Calculated properties

germanium monosulfide (GeS), nanosheet by HSE06@PBE -> calculated bandgap energy 1.87 eV
zirconium ruthenium phosphide (ZrRuP) in Pnma, orthorhombic, -1% uniaxial strain along [001] by DFT-r2SCAN -> calculated bandgap energy 0.00 eV [expt.: unstrained ZrRuP (C37, Pnma): band gap = 0 eV (a metal, no gap)]
3R-MoSSe, at 4 GPa by PBE0 -> calculated bandgap energy 1.57 eV [expt.: MoSSe (P3m1): optical gap = 1.68 eV (film, 1 layer, photoluminescence)]
FeSi-type ruthenium monosilicide in P2<sub>1</sub>3, cubic by WC -> calculated bandgap energy 0.22 eV [expt.: band gap = 0.26 eV (electrical transport)]
YGa<sub>2</sub>AlN<sub>4</sub> in P3m1, trigonal by DFT-PBE -> calculated bandgap energy 1.96 eV
Al4P3As in Amm2 by DFT-PBEsol -> calculated bandgap energy 1.24 eV
chalcopyrite cadmium silicon phosphide by mBJ -> calculated bandgap energy 2.09 eV [expt.: band gap = 2.1 eV (chalcopyrite, 77 K, pseudodirect)]
Ga<sub>4</sub>Se<sub>3</sub>S in P3m1, trigonal, +3.6% shear strain between [11-20] and [0001] by HSE06@PBE -> calculated bandgap energy 1.63 eV
2H-WSSe in P63mc, at 1 GPa by r2SCAN+rVV10 -> calculated bandgap energy 0.96 eV [expt.: WSSe (P3m1): optical gap = 1.84 eV (film, 1 layer, photoluminescence band centre)]
MgAg<sub>4</sub>Sn in F-43m, cubic by optB88-vdW -> calculated bandgap energy 0.00 eV
Al<sub>2</sub>AsSb in R3m, rhombohedral by PBE0 -> calculated bandgap energy 1.74 eV
Cr<sub>2</sub>Si in P-3m1, trigonal, -0.8% biaxial strain in the (11-20) plane by DFT-PBE (remark: doubtful) -> calculated bandgap energy 0.00 eV